ordered K1.5Na0.5Se [P-4m2] by SevenNet-0 (machine-learned potential) (remark: without LO-TO splitting) => highest zone-center phonon 150 cm⁻¹
ordered TaIn0.5Al0.5 [I-4m2] by DFT-PBEsol (remark: without LO-TO splitting) => highest zone-center phonon 273 cm⁻¹
Sc2Te2Se [Cc], +3% shear strain between [010] and [001] by PET-OMat-S (machine-learned potential) (remark: without LO-TO splitting) => highest zone-center phonon 265 cm⁻¹
TaNiCo [P6_3/mmc], on the lattice of TaIrCo by DFT-HSE06 (remark: doubtful; without LO-TO splitting) => highest zone-center phonon 272 cm⁻¹
Ca2IrCuN2 [Pmmm] by DFT-HSE06 (remark: without LO-TO splitting) => highest zone-center phonon 952 cm⁻¹
6H-SiC [P63mc] by DFT-r2SCAN (remark: without LO-TO splitting) => highest zone-center phonon 954 cm⁻¹; vs observed: SiC (3-layer polytype, F-43m): highest zone-centre phonon = 795 cm⁻¹ (Raman)
Sc4In3N7 [R3m] by DFT-PBEsol (remark: without LO-TO splitting) => highest zone-center phonon 624 cm⁻¹
Cd2Fe3Si [R-3m], +2.4% biaxial strain in the (0001) plane, other dimensions held by DFT-r2SCAN (remark: without LO-TO splitting) => highest zone-center phonon 390 cm⁻¹
half-Heusler NbIrSn by DFT-HSE06 (remark: without LO-TO splitting) => highest zone-center phonon 200 cm⁻¹
wurtzite ZnS by DFT-r2SCAN (remark: without LO-TO splitting) => highest zone-center phonon 339 cm⁻¹; vs observed: ZnS (F-43m): highest zone-centre phonon = 277.5 cm⁻¹ (16 K, Raman scattering)
Fr2NaGaF6 [Fm-3m], on the lattice of Fr2NaInF6 by DFT-r2SCAN (remark: without LO-TO splitting) => highest zone-center phonon 472 cm⁻¹
CsLi2RhCl6 [R-3], at 6 GPa by DFT-r2SCAN (remark: without LO-TO splitting) => highest zone-center phonon 392 cm⁻¹